{"compound": "Cu2BSe3", "space_group": "Cmc21, No. 36", "method": "r²SCAN", "average imaginary part of the interband relative permittivity (800–2500 nm)": 13}
{"compound": "K3Ta2S11", "space_group": "C2/c, No. 15", "method": "HSE", "calculated minimum direct band gap [eV]": 2.63, "calculated Eg^SOC [eV]": 2.59, "calculated direct band gap with SOC [eV]": 2.62, "lab value": "K3Ta2S11 (P21/c): band gap = 2.21 eV (powder, diffuse reflectance)"}